- NiPdSi$_{2}$ (Pmc2$_{1}$), (010)-oriented surface, 5.8 Å slab: DFT-PBEsol density of states within about 0.2 eV of the Fermi level 0.527 states/eV per atom
- titanium monosilicide (TiSi) (Cmmm), (100)-oriented surface, 7.2 Å slab: DFT-PBEsol surface energy 1.75 J/m²
- Ni6SiSe2 (I4mm): DFT-PBE calculated band gap 0.00 eV
- InBiSb$_{2}$Te$_{6}$ (Imm2), neutral vacant Te site (site 5 of 6), supercell size: 30 atoms: SCAN density of states within about 0.4 eV of the Fermi level 0.438 states/eV per atom
- W$_{3}$TaSi$_{8}$ (Pmmm), neutral vacant Si site (next to 5 Si, 1 Ta and 4 W), 24-atom host supercell, chemical potentials taken from the elemental phases: DFT (LDA) (remark: doubtful: it includes the strain energy of another functional's geometry) formation energy 3.25 eV
- WHfCN (P3m1), Nb-for-Hf substitution, 1 in every 9 substituted: PW91 density of states within about 0.4 eV of the Fermi level 0.358 states/eV per atom
- Si4Ge3C (P-43m): optB88-vdW density of states within about 0.4 eV of the Fermi level 0.086 states/eV per atom
- double perovskite NbScBa$_{2}$O$_{6}$ (Fm-3m), Ti-for-Nb substitution, x_Ti = 14.3%: DFT-PBEsol lattice constant a 8.178 Å, mean distance from the doped site to its 6 nearest neighbours 1.981 Å, change in volume per atom -0.322 %
- ZnBeSTe (Cm), (010)-oriented surface, 7.7 Å slab: DFT-PBEsol surface energy 0.35 J/m²
- MoReO$_{6}$ (P4/mmm): DFT-PBE volume 13.8 Å³ per atom
- 1T-chromium ditelluride, 2D sheet, 2-layer slab: rev-vdW-DF2 magnetic moment 0.82 μB per atom
- Pb5S4Se (R-3m), (11-20) surface, 4.2 Å film: DFT-PBE calculated smallest direct gap 1.673 eV
- Pt$_{3}$Co$_{2}$Fe (C2/m): EAM (force field) bulk modulus 228 GPa
- Co$_{2}$FeSi$_{6}$ (P-3m1), (10-10)-oriented surface, 9.8 Å slab: DFT-PBE (remark: doubtful: it includes the strain energy of another functional's geometry) surface energy 1.88 J/m²
- wolframite-type ScTaO4 (P2/c), (010) surface, 17.0 Å film: DFT-PBEsol calculated band gap 4.04 eV
- germania (GeO$_{2}$) (C222$_{1}$), (110)-oriented surface, 13.2 Å slab: PBE+D3(BJ) (remark: doubtful: it includes the strain energy of another functional's geometry) surface energy 1.26 J/m²
- InScY$_{2}$N$_{4}$ (R-3m): DFT-PBE lattice constant a 3.389 Å, lattice constant c 32.54 Å
- HgGeSb2 (R3m), Si substituting for Sb (next to 3 Ge and 1 Hg), 7.14% Si: DFT-PBEsol density of states within about 0.4 eV of the Fermi level 0.344 states/eV per atom
- VHfO$_{4}$ (Pc), (010)-oriented surface, 4.9 Å slab: PW91 magnetic moment 0.17 μB per atom
- FeTa (Pm-3m): DFT (r2SCAN) density of states within about 0.4 eV of the Fermi level 0.706 states/eV per atom, spin polarisation near the Fermi level 50.01 %, shear modulus (Hill average) 82.85 GPa, Young's modulus (Hill average) 219.0 GPa, largest spin moment on one atom 1.614 μB, energy of mixing from Ta and Fe in the Im-3m structure -41.16 meV/atom; vs measured: Ta0.5Fe0.5 (alloy, R-3m): Young's modulus = 271 GPa (nanoindentation)
- beta-zinc diphosphide (P2$_{1}$/c), (001)-oriented surface, 3.7 Å slab: DFT-PBE mean distance to the nearest neighbour 2.175 Å, distance between the film's outermost nuclei 3.484 Å, shortest distance between two atoms 2.064 Å
- CdZn3S2Se2 (Cm), Cu substituting for Zn (next to 4 Se), under +2.4% of biaxial strain in the (11-20) plane (on the ordered crystal's own axes), 1 in 12: hybrid DFT (HSE06) calculated widest gap near the Fermi level 1.456 eV, calculated gap between filled and empty levels 0.000 eV
- ZnCd$_{2}$O$_{3}$ (C2/m): DFT-PBEsol mean distance from Cd to its 6 nearest neighbours 2.336 Å
- monoclinic GaInO$_{3}$, Sn-for-Ga substitution, 1 in every 6 substituted: DFT (r2SCAN) (remark: doubtful: it includes the strain energy of another functional's geometry) substitution energy 2.40 eV